DFT results

- silver indium telluride (AgInTe2) (C2/m): LDA volume 25.7 Å³/atom; vs experiment: AgInTe2 (I-42d): volume = 33.02 Å³/atom (diffraction)
- Al3PAsSb (P3m1), +1.6% biaxial strain in the (11-20) plane: r2SCAN volume 24.7 Å³/atom